First-principles data

trigonal SnIn4Se7 [P-3m1] | r²SCAN+rVV10 | density: 6.101 g cm⁻³ | mean nearest-neighbour distance: 2.748 Å | a-axis lattice constant: 3.996 Å | c-axis lattice parameter: 22.26 Å | mean distance between the indium site and the 6 closest atoms: 2.805 Å
Sc2AlN3 [Immm], at 2.5 GPa | r2SCAN | lowest zone-center optical phonon frequency (negative if imaginary): 70.64 cm-1
cubic ZrNbAl4 [F-43m] | PBEsol | lowest zone-center optical phonon frequency (negative if imaginary): 142.1 cm-1
rocksaline MgMoN2, +1% biaxial strain in the (0001) plane | PBEsol | a-axis lattice constant: 2.926 Å | c-axis lattice parameter: 10.47 Å | density: 6.344 g cm⁻³ | mean nearest-neighbour distance: 2.127 Å | shortest N–neighbor distance in the first coordination shell: 2.116 Å | distance from N to its farthest first-shell neighbor: 2.158 Å [observed: unstrained MgMoN2 (P63/mmc): a = 2.924 Å (powder XRD)]
monoclinic Li2Mg2TlGaO6 [C2] | r2SCAN | directional harmonic mean hole mass ⟨1/m_h*⟩⁻¹: 1.056 m_e
monoclinic Cs3KRb2Au3Cl3 [Cm] | r²SCAN+D4 | effective mass of electrons: 0.45 m_e
orthorhombic Ga3AlPAs3 [Amm2], +1.5% biaxial strain in the (001) plane, other dimensions held | PBEsol+D3(BJ) | strain energy E_s: 5.267 meV/atom | mean in-plane stress (negative in compression): 2.531 GPa
triclinic C6H4ClNO2 [P1] | rVV10 | lowest zone-center optical phonon frequency (negative if imaginary): 67.97 cm-1
tetragonal LaRuCoB2 [I-4m2] | HSE12s | C33: 206.9 GPa | C44: 30.18 GPa | Poisson's ratio from the Hill-averaged bulk and shear moduli: 0.272 | longitudinal sound velocity v_l (polycrystalline): 5.516 km/s | isotropic aggregate V_S: 3.085 km/s | Debye temperature derived from elastic moduli: 419.2 K
orthorhombic Na2HgBr3Cl [Amm2] | HSE06 | theoretical bandgap: 2.91 eV
ScBrI2 [Cm] | LDA (remark: doubtful) | effective mass of electrons: 3.44 m_e
hexagonal InPbSb [P63mc] | HSE06 | lowest zone-center optical phonon frequency (negative if imaginary): 29.12 cm-1
trigonal NiPTe [P3m1] | PBEsol+DMFT | maximum dynamically screened moment of a d shell in the paramagnetic state: 0.042 μB | largest instantaneous d-shell moment m_inst: 1.022 μB | mass enhancement m*/m: 1.086
monoclinic CdHgZnTe3 [Cm] | PBEsol | Hill shear modulus: 16.79 GPa | Hill Young's modulus E_H: 44.71 GPa | Poisson's ratio from the Hill-averaged bulk and shear moduli: 0.331 | longitudinal sound velocity v_l (polycrystalline): 3.181 km/s | isotropic aggregate V_S: 1.597 km/s
hexagonal SrAuSi [P-6m2] | optPBE-vdW | volume: 25.1 A^3/atom
trigonal V2ZrS5Te [P3m1] | HISS | magnetization M: 0.22 μB per atom